{"formula": "Ta2Ru2RhCo3", "sg": "C2/m", "xc": "GGA-PBE", "remark": "doubtful: it includes the strain energy of another functional's geometry", "ΔHf [eV atom⁻¹]": -0.20}
{"formula": "Mo4SSe7", "sg": "Pm", "xc": "GFN1-xTB (tight binding)", "remark": "doubtful: it relaxed to a cell whose proportions differ from the given one's by over 8%", "electron effective mass [m_e]": 1.01}
{"formula": "La2Sb", "sg": "I4/mmm, tetragonal", "case": "(001) plane strained biaxially by +2%", "xc": "GGA-PBE", "electronic DOS in a window of about ±0.2 eV centered on the Fermi energy [states/eV per atom]": 1.416, "strain energy Es [meV per atom]": 7.036, "average in-plane normal stress (+ tensile, − compressive) [GPa]": 1.626}
{"formula": "2H-SiC", "sg": "P63mc", "xc": "r2SCAN+D4", "remark": "doubtful: it includes the strain energy of another functional's geometry", "ΔHf [eV atom⁻¹]": -0.38, "measured": "SiC (phase not stated): formation enthalpy -65 kJ/mol (298 K)"}
{"formula": "cubic perovskite rubidium cadmium trichloride", "xc": "PET-OMAD-S (machine-learned potential)", "cell volume per atom [Å³/atom]": 27.7, "measured": "RbCdCl3 (Pnma): volume 26.90 Å³/atom (diffraction)"}
{"formula": "Pb2SrBaO6", "sg": "P4/mmm, tetragonal", "xc": "SCAN", "remark": "doubtful: it includes the strain energy of another functional's geometry", "ΔHf [eV atom⁻¹]": -1.86}
{"formula": "ordered Mg0.75Zn0.25Te", "sg": "P-43m, cubic", "case": "(111) plane strained biaxially by +2%", "xc": "WC", "calculated band gap Eg [eV]": 1.47}
{"formula": "GaAl2InO6", "sg": "R3, rhombohedral", "case": "(0001) in-plane biaxial strain of +3%, no out-of-plane cell relaxation", "xc": "HSE", "calculated band gap Eg [eV]": 4.00}
{"formula": "Zr2NbO6", "sg": "P-3m1", "xc": "GGA-PBE", "lattice constant a [Å]": 3.591, "cell length c [Å]": 8.798, "crystallographic density Dx [g/cm³]": 6.274, "average nearest-neighbor distance [Å]": 2.183}
{"formula": "InSc6N7", "sg": "Immm, orthorhombic", "case": "under uniaxial strain of -3% in the [010] direction", "xc": "GGA-PBE", "remark": "doubtful: the gap is so narrow that the bands may be inverted", "electron effective mass [m_e]": 0.27}
{"formula": "α-NaAlO2", "sg": "R-3m", "case": "+2.4% biaxial strain in the (0001) plane, other dimensions held", "xc": "GGA-PBE", "remark": "without LO-TO splitting", "ω_max(Γ) [1/cm]": 620}
{"formula": "Cu5Fe3", "sg": "Pmm2, orthorhombic", "xc": "MACE-MPA-0 (machine-learned potential)", "ΔHf [eV atom⁻¹]": 0.13}